PBE run on RhKS2 (R-3m) finished: V/N = 20.3 Å3/atom
r2SCAN+D3 run on GdCuS2 (P21/c) finished: V/N = 18.6 Å3/atom [lab value: volume 18.79 Å³/atom (diffraction)]
r2SCAN run on Ga2IrRh (Fm-3m) finished: V/N = 13.7 Å3/atom
r2SCAN run on Mo2CH (P-3m1) finished: V/N = 9.7 Å3/atom
r2SCAN run on Li2TaB4H2 (P6/mmm) finished: V/N = 8.2 Å3/atom
r2SCAN run on BiSCl (Pnma) finished: V/N = 27.2 Å3/atom [lab value: volume 25.33 Å³/atom (diffraction)]
r2SCAN+rVV10 run on Au2TlKSe4 (P4/m) finished: V/N = 26.8 Å3/atom
r2SCAN run on SrB3C3 (Pm-3n) finished: V/N = 8.3 Å3/atom
r2SCAN run on CaB2H8 (C2) finished: V/N = 9.1 Å3/atom
r2SCAN run on Ag6HgO8 (Fm-3m) finished: V/N = 16.3 Å3/atom
r2SCAN run on CrFeMgO4 (P4122) finished: V/N = 10.2 Å3/atom
r2SCAN+U run on FePO3F (Cmc21) finished: V/N = 11.9 Å3/atom
r2SCAN run on Cu4K3F13 (I4/mmm) finished: V/N = 12.2 Å3/atom
r2SCAN+rVV10 run on ThPO4Cl (P21/c) finished: V/N = 15.4 Å3/atom
r2SCAN run on Eu2SrF6 (Immm) finished: V/N = 16.3 Å3/atom
vdW-DF-cx run on BiTeI (P3m1) finished: V/N = 37.3 Å3/atom
r2SCAN run on Mn4SbTe3 (P63/mmc) finished: V/N = 23.6 Å3/atom
PBE run on Eu2OBr2 (Ibam) finished: V/N = 26.9 Å3/atom
r2SCAN run on IrCrO4 (P-421m) finished: V/N = 10.1 Å3/atom
r2SCAN+U+rVV10 run on VCl2 (Pnnm) finished: V/N = 20.8 Å3/atom
HSE06 run on KHgAs (P63/mmc) finished: V/N = 30.5 Å3/atom [lab value: volume 29.24 Å³/atom (diffraction)]
PBE run on AgZr2 (I4/mmm) finished: V/N = 21.5 Å3/atom [lab value: volume 21.08 Å³/atom (diffraction)]
r2SCAN run on H2SiO (P21/m) finished: V/N = 13.8 Å3/atom
r2SCAN run on Pa2O4S (Cmmm) finished: V/N = 17.9 Å3/atom
r2SCAN run on GdAu (Cmcm) finished: V/N = 24.5 Å3/atom [lab value: GdAu (Pm-3m): volume 23.19 Å³/atom (diffraction)]
r2SCAN run on Be2ZnN2 (Imm2) finished: V/N = 11.6 Å3/atom
r2SCAN run on Ca5Rh9Pb2B2 (P-6m2) finished: V/N = 17.5 Å3/atom
PBE run on TiBeB (Pnma) finished: V/N = 9.7 Å3/atom
r2SCAN+U run on cubic MnRb2F6 finished: V/N = 16.9 Å3/atom [lab value: volume 16.64 Å³/atom (diffraction)]
HSE06 run on AlBaGeH (Cc) finished: V/N = 20.6 Å3/atom [lab value: AlBaGeH (P3m1): volume 21.32 Å³/atom (300 K, diffraction)]
PBE run on high-temperature monoclinic BiPO4 finished: V/N = 14.2 Å3/atom [lab value: volume 13.44 Å³/atom (diffraction)]
r2SCAN+U run on Cr2Fe4Pb2O11 (R3) finished: V/N = 14.2 Å3/atom